| Formula | Symmetry | Theory | Remark | Result | measured |
|---|---|---|---|---|---|
| InBaLiP2 | Pmc21 | PBE | - | density 4.40 g/cm3; energy relative to competing phases -12 meV per atom; cohesive energy per atom 3.30 eV atom⁻¹ | - |
| PdC2N2 | Cmmm | HSEsol | - | computed band-gap energy 5.07 eV | - |
| vacancy-ordered double perovskite Tl2ZrCl6 | Fm-3m | r²SCAN+rVV10 | - | magnetic moment 0.00 Bohr magnetons per atom | - |
| BiMnNa | P4/nmm | r2SCAN | - | volume per atom 26.3 Å^3/atom | - |
| Be5Ni4P | R-3m | r2SCAN | - | volume per atom 9.0 Å^3/atom | - |
| Ga2Ni2Ba | Cmcm | r2SCAN | - | magnetic moment 0.00 Bohr magnetons per atom | - |
| rhombohedral YOF | - | HSE06+D3 | - | volume per atom 12.8 Å^3/atom | volume 13.10 Å³/atom (diffraction) |
| U5Ge4 | P63/mcm | r2SCAN | - | magnetic moment 1.66 Bohr magnetons per atom | - |
| Y2Cr4Al3C3 | C2/m | r2SCAN | - | density 5.04 g/cm3; energy relative to competing phases -31 meV per atom; cohesive energy per atom 5.00 eV atom⁻¹; D(EF) 0.38 per eV per atom | - |
| Cs2Tl2V3F13 | P4/mmm | r²SCAN+U | - | volume per atom 17.4 Å^3/atom | - |
| BaB2F8 | C2/m | r²SCAN+rVV10 | - | magnetic moment 0.00 Bohr magnetons per atom | - |
| LuLiO2 | I41/amd | r2SCAN | - | volume per atom 11.9 Å^3/atom | - |
| CrOCl | Pmmn | r²SCAN+rVV10 | - | density 3.64 g/cm3; cohesive energy per atom 4.70 eV atom⁻¹ | density 3.5 g/cm³ |
| RuTe2 | Pa-3 | PBEsol | - | density 9.13 g/cm3; D(EF) 0.04 per eV per atom | density 9.066 g/cm³ (pyrite) |
| WMnNiO6 | P42nm | r²SCAN+U | - | computed smallest direct band-gap energy Eg,dir 1.62 eV | - |
| La3LiSb2Te3 | P63/mcm | PBE | - | formation energy per atom -1.32 eV atom⁻¹ | - |
| EuPt5H3 | P6mm | r2SCAN | the magnetic order is undecided | magnetic moment 0.00 Bohr magnetons per atom | - |
| Cs4SeS3 | Pmm2 | r2SCAN | - | formation energy per atom -1.13 eV atom⁻¹ | - |
| Rh3MnN | Pm-3m | r2SCAN | - | volume per atom 13.1 Å^3/atom | - |
| UCsSe3 | Pm-3m | r²SCAN+rVV10 | - | magnetic moment 0.00 Bohr magnetons per atom | - |
| CsCu3O4 | P4/mmm | r²SCAN+rVV10 | - | magnetic moment 0.00 Bohr magnetons per atom | - |
| SrLa2I6 | Fmmm | r²SCAN+rVV10 | the magnetic order is undecided | max. atomic moment 0.32 Bohr magnetons; magnetization 0.00 T; modulus of the electron spin polarization P(EF) 0.0 %; energetic preference for ferromagnetism over the lowest-lying alternative ordering -2 meV per magnetic atom | - |
| MnRb2F5 | P4/mmm | r²SCAN+U | - | density 3.52 g/cm3; energy relative to competing phases -13 meV per atom | - |
| Ta5Th2N9 | P4/mmm | r2SCAN | - | formation energy per atom -1.27 eV atom⁻¹ | - |